Calculated properties

## Sn₃N₄ in #159
MACE-MPA-0 (machine-learned potential) results
remark: without LO-TO splitting
top zone-centre optical mode: 698 1/cm

## GeSi₂O₆ in #5, -1.6% uniaxial strain parallel to [001]
LDA results
calculated electronic band gap: 5.20 eV

## MoSiC2 in P-4m2
WC results
density of states within about 0.2 eV of the Fermi energy: 0.682 states/eV per atom
mean Fermi velocity ⟨vF⟩: 3.831 10⁵ m/s

## WMoSeTe₃ in #156, +0.5% (0001) biaxial strain
LDA results
electron effective mass m*: 0.81 m₀

## Li2Cu2NCl in Immm, +1% biaxial strain in the (010) plane
GGA-PBEsol results
total energy per atom referenced to zero strain: 0.602 meV/atom
avg. in-plane stress (+ = tension): 0.596 GPa

## 3R-WS₂ in #160
PBE+D3(BJ) results
GH: 48.87 GPa
polycrystalline Young's modulus (Hill): 117.5 GPa
elastic stiffness c11: 255.1 GPa
elastic stiffness c12: 54.99 GPa
elastic stiffness c13: 15.14 GPa
observed: WS2 (P63/mmc): Young's modulus = 302.4 GPa (monolayer)

## PbVO3 in P4mm, spins alternating (001) planes
PBE+D3(BJ) results
remark: doubtful
total energy referenced to the ferromagnetically initialised calculation: 11.88 meV per V atom

## ZrSnO₄ in #65, (010)-plane biaxial strain: -3%, cell clamped out of plane
GW (G₀W₀@LDA) results
calculated minimum direct band gap: 4.512 eV

## Cs2PtI6 in Fm-3m, +1.6% biaxial strain in the (111) plane
LDA results
volume per atom: 36.5 Å³ per atom
observed: unstrained Cs2PtI6 (Fm-3m): volume = 40.73 Å³/atom (diffraction)

## Ce₂YLuO₆ in #6
MACE-MPA-0 (machine-learned potential) results
incompressibility: 120 GPa

## macedonite (PbTiO₃)
GW (G₀W₀@PBE) results
calculated electronic band gap: 3.53 eV

## Na₂ZnSi₂O₆ in #43, +0.75% uniaxial strain parallel to [010]
GGA-PBE results
lattice constant a: 7.205 Å
cell length b: 21.82 Å
lattice constant c: 7.521 Å
volumetric mass density: 2.961 g cm⁻³
average nearest-neighbour interatomic distance: 1.783 Å
shortest center-to-vertex distance in the Zn coordination polyhedron: 1.962 Å
observed: Na2ZnSi2O6 (Fdd2): a = 7.12, b = 21.503, c = 7.4 Å (diffraction, on the paper's own axes); unstrained Na2ZnSi2O6 (zinc chkalovite, Fdd2): density = 3.1 g/cm³

## alpha-Ge₃N₄, -1.6% (0001) biaxial strain
PET-OMAD-S (machine-learned potential) results
volume per atom: 12.2 Å³ per atom

## CsRbGe₂Br₆ in #6
r²SCAN results
volume per atom: 37.5 Å³ per atom

## YGa₄N₅ in #166
GGA-PBEsol results
remark: doubtful
directional harmonic mean hole mass ⟨1/mh*⟩⁻¹: 0.933 m₀

## HfSi in P63/mmc, at 3 GPa
GGA-PBE results
volume per atom: 19.6 Å³ per atom
observed: HfSi (Pnma) at ambient pressure: volume = 16.97 Å³/atom (diffraction)